MgNb2O6 [Pbcn] by r²SCANh -> lattice constant a 14.187 Å, lattice constant b 5.696 Å, lattice constant c 5.015 Å; vs measured: a = 14.188, b = 5.7, c = 5.033 Å (diffraction, on the paper's own axes)
L21 Co$_{2}$GeMn by PBEsol -> formation energy -0.2 eV/atom; vs measured: formation enthalpy = -127 kJ/mol (give or take 0.031, at 298 K, by direct synthesis calorimetry)
α-Al2O3 [R-3c] by PBEsol -> formation energy -3.1 eV/atom; vs measured: formation enthalpy = -1675.7 kJ/mol (α)
Fe3Al [Fm-3m] by revPBE -> lattice constant a 5.783 Å; vs measured: a = 5.792 Å (BiF3 type (D03))
RbSc(SeO3)2 [P63mc] by PBE+D3 -> lattice constant a 5.652 Å, lattice constant c 12.123 Å; vs measured: a = 5.593, c = 12.233 Å (298 K, diffraction)
geikielite (MgO$_{3}$Ti), on the r2SCAN structure by mBJ -> calculated least direct gap 4.46 eV; vs measured: band gap = 3.7 eV (298 K)
rock-salt LiCl [Fm-3m], on the r2SCAN structure by r²SCAN with independent particles and r²SCAN's gap, at 589 nm -> refractive index 1.76, birefringence 0.000; vs measured: refractive index = 1.66 (rocksalt, single crystal)
Tl2Te [C2/c] by HSE06, corrected for spin-orbit coupling -> formation energy -0.3 eV/atom; vs measured: formation enthalpy = -92 kJ/mol (298 K)